{"formula": "c-boron monophosphide", "xc": "PBE+D3(BJ)", "effective mass of electrons [m_0]": 0.32, "lab value": "electron mass 0.67 m_e (zincblende, 300 K)"}
{"formula": "MgPbSe₂", "sg": "P4/mmm, No. 123", "xc": "PBEsol", "isotropic aggregate VP [km/s]": 3.941, "transverse acoustic velocity vT in polycrystalline form [km/s]": 2.246, "elastic Debye temperature θD [K]": 254.2}
{"formula": "rock-salt potassium bromide", "xc": "r²SCAN+D3(BJ)", "volume [A^3/atom]": 34.9, "lab value": "volume 35.94 Å³/atom (diffraction)"}
{"formula": "titanium monoaluminide", "sg": "Pnma, No. 62", "xc": "SevenNet-0 (machine-learned potential)", "volume [A^3/atom]": 16.4}
{"formula": "HfTi₂N₃", "sg": "I4/mmm, No. 139", "xc": "optB88-vdW", "remark": "doubtful: it includes the strain energy of another functional's geometry", "heat of formation [eV per atom]": -1.98}
{"formula": "sodium acid fluoride", "sg": "R3̄m, No. 166", "xc": "PET-OMAD-S (machine-learned potential)", "volume [A^3/atom]": 12.1, "lab value": "volume 11.98 Å³/atom (diffraction)"}
{"formula": "LaSc3As4", "sg": "Pm-3m", "xc": "PBE", "remark": "doubtful: it includes the strain energy of another functional's geometry", "mixing energy relative to ScAs and LaAs in the Fm3̄m structure [meV per atom]": 136.7}
{"formula": "Rb₄ClF₃", "sg": "Pm3̄m, No. 221", "xc": "PBEsol+D3", "volume [A^3/atom]": 26.0}
{"formula": "zinc-blende InP", "sg": "F-43m", "xc": "GW (G₀W₀@PBEsol)", "calculated band-gap energy [eV]": 1.14, "lab value": "band gap 1.3 eV (p-type)"}
{"formula": "C15 TaV₂", "xc": "PBEsol", "electron-phonon resistivity at 300 K [uOhm cm]": 86.8}
{"formula": "GaScInN₃", "sg": "I4mm, No. 107", "xc": "PW91", "effective mass of electrons [m_0]": 0.12}
{"formula": "BaPb₃Se₄", "sg": "Pm3̄m, No. 221", "xc": "PBEsol", "calculated density [g/cm3]": 7.389, "mean NN distance [Å]": 3.114, "unit cell dimension a [Å]": 6.228, "average bond length from Ba to its 6 closest atoms [Å]": 3.114, "average bond length from Pb to its 6 closest atoms [Å]": 3.114}
{"formula": "B2 RhIn", "xc": "PBEsol", "remark": "without LO-TO splitting", "highest phonon wavenumber at q = 0 (without LO–TO splitting) [cm-1]": 179}
{"formula": "LiPt", "sg": "P-6m2", "xc": "r2SCAN", "phonon contribution to the basal-plane electrical resistivity at 300 K [uOhm cm]": 3.202, "phonon-induced electrical resistivity in the c direction at 300 K [uOhm cm]": 11.97, "electron-phonon coupling constant λ": 0.203, "electron MFP at 300 K [nm]": 25.85}
{"formula": "RbO₃F", "sg": "R3m, No. 160", "xc": "SevenNet-l3i5+D3(BJ) (machine-learned potential)", "remark": "without LO-TO splitting", "highest phonon wavenumber at q = 0 (without LO–TO splitting) [cm-1]": 1013}
{"formula": "RhMg", "sg": "Pm3̄m, No. 221", "case": "in the RhAl lattice", "xc": "r2SCAN", "orientationally averaged unscreened plasma frequency [eV]": 7.858, "direction-averaged ρλ [10⁻¹⁶ Ω m²]": 7.169}